Calculated properties

Formula & Space group & System & Theory & Remark & Result & experimental value \\
\hline
an isolated pair of neutral Sr and Os atoms & - & lowest electronic state found, relative to the separate atoms & scalar-relativistic ωB97M-V & not checked against measurements & interaction energy (0.8 Å apart) 609.0 eV; interaction energy (0.9 Å apart) 370.7 eV; interaction energy (1 Å apart) 227.4 eV & - \\
gaseous Si(CH3)3(OSi(OCH3)(OSiH3)2) & - & - & ωB97X-D3(BJ) & - & dipole moment 0.98 D & - \\
amorphous In-Zn oxide (In:Zn = 2:1) & - & O atom (bonded to 3 In; 3.34 Å from the defect) at an O vacancy (charge 0; the missing O was bonded to 3 In; nearest metals In at 1.7 Å, In at 1.8 Å, In at 2.8 Å, In at 3.3 Å and In at 3.7 Å) & HSE06 on r²SCAN geometries & such values missed their lab check; a learned potential made the glass & quadrupole coupling C_Q of ¹⁷O 4.98 MHz & - \\
an O vacancy holding one H in amorphous In-Ga-Zn oxide (In:Ga:Zn = 5:1:6) & - & charge +1, with H bonded to Ga at 1.62 Å, In at 2.26 Å, and 2.62 Å from the nearest O & r²SCAN & a learned potential made the glass; this method's wavenumbers just missed their lab check & highest harmonic wavenumber of H 1667 cm-1; Bader charge of H -0.47 e & - \\
amorphous SiO2 with 4.1 OH per nm² & - & etch step (*O)SiF3 + PF3(g) → *OPF2 + SiF4(g) (PF3 breaking the last Si-O back bond; once the site has reacted with 2 HF), at the Si that starts bonded to F at 1.56, F at 1.57, F at 1.57 and O at 1.60 Å, whose 1.60 Å bond breaks, 1.45 nm² cell & RPBE//r²SCAN+rVV10 & not checked against measurements; one patch of a glass that a learned potential made; one site of one small amorphous model; the surface is metastable, as it has a lower form & adsorption energy before reaction (negative if bound) 0.31 eV; reaction energy (from the separated reactants to the separated products) 0.21 eV; reaction energy (from the separated reactants to the separated products, at the best site found) 0.02 eV; reaction energy (from the separated reactants to the adsorbed products, before desorption) 0.63 eV & - \\
amorphous SiBCN with 8% H (modelled as Si28B24N54C8H10) & - & reaction Si-C + HF → Si-F + H-C of one molecule with one Si-C bond, at one 1.98 Å bond picked for a low transition state, with the attacked Si bonded to 3 N and 1 C, and the leaving C to 1 B and 3 Si at angles of 97°, 102° and 136° to the bond & PBE0-D3(BJ) on r²SCAN+rVV10 geometries & the same calculation in r2SCAN+rVV10 missed its lab check on reaction energies; the glass is a bond-switching model; other bonds change too; this glass's gap and easiest reactions may be those of defects; the molecule splits at another bond first & reaction energy (from the free gas and the empty glass, negative if favourable) 1.20 eV & - \\
SiCl4 adsorbed on Si-terminated Mo3Si(110) & - & - & detailed balance with unit sticking on r²SCAN+rVV10//rev-vdW-DF2 & the same calculation in rev-vdW-DF2 missed its lab check on binding energies & log10 of the desorption rate constant in s⁻¹ (200 °C) 11.3; log10 of the desorption rate constant in s⁻¹ (300 °C) 11.9; log10 of the desorption rate constant in s⁻¹ (400 °C) 12.4 & - \\
MoP & P$\bar{6}$m2 & neutral Mo vacancy & RPBE on r²SCAN geometries & not checked against measurements & formation energy (against bulk Mo) 2.08 eV & - \\
bulk GaAs (F-43m) in which 3.12% of the gallium sites are occupied by tin (impurity density 6.9×10²⁰ cm⁻³) & - & periodically doped with neutral impurities, r2SCAN cell parameters from before doping & r²SCAN & rough, as the carriers share unlike valleys & mean linear lattice strain if the cell were freed 0.449 %; linear lattice strain per dopant density 6.55 Å³ & - \\
4H-SiC (space group P6₃mc) in which N replaces 6.25% of the Si atoms (3.0×10²¹ cm⁻³) & - & neutral dopants periodically arranged on quasi-cubic sites (4 C neighbors, C$_s$ symmetry), undoped lattice constants from r2SCAN, SOC omitted & TASK on r²SCAN geometries & not checked against measurements; another form is close in energy, and other methods may prefer it; the valence band edge is ill-defined & calculated mean energy of the majority-spin N p level in the gap (above the valence band edge) 0.85 eV; calculated bottom of the majority-spin N p level in the gap (above the valence band edge) 0.53 eV; calculated top of the majority-spin N p level in the gap (above the valence band edge) 1.13 eV; filling of the majority-spin N p level in the gap 100 %; share on N of the majority-spin N p level in the gap 32 % & - \\
an isolated pair of neutral Nb and Bi atoms & - & lowest electronic state found, spin-unrestricted & scalar-relativistic r²SCAN & - & expectation value of S² (1.5 Å apart) 6.03; expectation value of S² (1.6 Å apart) 6.04; expectation value of S² (1.8 Å apart) 6.06; expectation value of S² (2 Å apart) 2.04; expectation value of S² (2.2 Å apart) 2.13; expectation value of S² (2.4 Å apart) 2.48 & - \\
reaction Rh(CH3C(O)CHC(CH2)O)(cod)* → Rh(cod)* + CH3C(O)CHC(CH2)O* on Rh(111) & - & cod: 1,5-cyclooctadiene & harmonic transition-state theory on rev-vdW-DF2 & this method missed its lab check on barriers & log10 of the forward rate constant in s⁻¹ (200 °C) 10.9; log10 of the forward rate constant in s⁻¹ (300 °C) 11.5; log10 of the forward rate constant in s⁻¹ (400 °C) 12.0; log10 of the backward rate constant in s⁻¹ (300 °C, per site at unit coverages) 9.8 & - \\
4H-SiC & P63mc & Si on C's site next to interstitial H, 4H polytype, charge -1, Cs symmetry, local vibrational mode: the highest of 3, mainly a stretch of Si-H & HSE06 at r²SCAN's lattice & - & harmonic wavenumber 1936 cm-1 & - \\
Au_Se point defect in suspended monolayer 2H-MoSe$_2$ & - & - & r²SCAN+rVV10 with spin–orbit coupling & such values missed their lab check & transition level above valence band (+1/0) 0.43 eV; transition level below conduction band (+1/0) 1.03 eV; transition level relative to the vacuum level (+1/0) -5.05 eV; transition level above valence band (0/-1) 1.27 eV; transition level below conduction band (0/-1) 0.20 eV; transition level relative to the vacuum level (0/-1) -4.21 eV & - \\
pristine Co(0001) & - & MoO2Cl2 adsorbed on a full inhibitor layer of aniline (bound by aniline → C6H6N* + ½ H2; 2.0 per nm²), less one molecule per cell,, cell footprint 1.47 nm², gas pressure set to 10 Pa & transition-state theory on rev-vdW-DF2//r²SCAN+rVV10 & not checked against measurements; with estimated vibrations & log10 of the equilibrium fractional coverage by the intact molecule, ignoring reactions (400 °C) 0.0 & - \\
amorphous 1:4:1 indium-gallium-zinc oxide & - & Ga atom (bonded to 4 O at 1.83 to 1.87 Å) (the 4th highest in coupling of 4 such), sample 1, generated by quenching, no defect introduced & LAK on r²SCAN geometries & such values missed their lab check; a learned potential made the glass & quadrupole coupling C_Q of ⁷¹Ga -15.1 MHz & - \\
GaN & - & Co interstitial, total spin moment of 3 μB in the +2 charge state and 2 μB in the +1 charge state & r²SCAN & this method missed its lab check & transition level above valence band (+2/+1) 0.48 eV; transition level below conduction band (+2/+1) 1.89 eV & - \\
gaseous PhCOOH & - & name: benzoic acid & CCSD(T)//ωB97X-D3(BJ) & - & vertical ionization energy 9.69 eV; adiabatic ionization energy 9.44 eV; adiabatic electron affinity 0.11 eV & - \\
hydrogenated amorphous silicon carbonitride (SiCN:H) with 39% H (modelled as Si36N22C28H54) & - & one HF molecule & transition-state theory on r²SCAN on r²SCAN+rVV10 geometries & not checked against measurements; the glass is a bond-switching model; for the intact gas, which may also react with the glass; uncertain by an order of magnitude or more; a real film may be far more permeable; in some cells a lower path may be missing, or the barrier is only a lower bound for its path, or the top is approximate, as no saddle converged, or what the saddle joins is unconfirmed & log10 of the permeability in mol/(m s Pa) (dilute gas, 200 °C, median over 5 cells) -13.7; log10 of the permeability in mol/(m s Pa) (dilute gas, 400 °C, median over 5 cells) -13.7 & - \\
NiAs-type BiPt & - & - & RPBE & not checked against measurements & electron-phonon coupling constant λ 0.515; transport electron-phonon coupling constant λ_tr (along a) 0.490; transport electron-phonon coupling constant λ_tr (along c) 0.540; logarithmic average phonon energy ω_log 7.40 meV & electron–phonon coupling constant = 0.526 (by McMillan's formula from the critical temperature, on a single crystal) \\
gas-phase dissociation AlMe(nPr) → AlMe + nPr & - & - & B2GP-PLYP-D3(BJ)//ωB97X-D3(BJ) & not checked against measurements & bond dissociation energy at 0 K 1.64 eV & - \\
surface decomposition of Ta(CH$_3$)$_2$Cl* to Ta(CH$_3$)$_2$* + Cl* on the Si termination of TaSi$_2$(10$\bar{1}$2) & - & - & rev-vdW-DF2 & this method puts whole depositions too far uphill; the surface itself rearranges & reaction energy (each species adsorbed separately) 0.21 eV & - \\
the first intermediate in the aqueous cleavage of the Si-O bond of Si(OH)2F-OSi(OH)3 (a cluster model of SiO2) by water (helped by F⁻) & - & 3 further explicit waters, etchant at 1 mol/L, associative path; at this point: adduct & B3LYP-D4/C-PCM & - & Si-O distance (bond to the leaving group) 1.648 Å & - \\
gas-phase reaction P(nPr)3 → P(nPr)2 + nPr & - & - & a collision-limit estimate on ωB97M-V//PBE0-D3(BJ) & not checked against measurements & log10 of an upper bound on the high-pressure rate constant in s⁻¹ (200 °C) -12.6; log10 of an upper bound on the high-pressure rate constant in s⁻¹ (300 °C) -6.8; log10 of an upper bound on the high-pressure rate constant in s⁻¹ (400 °C) -2.7 & - \\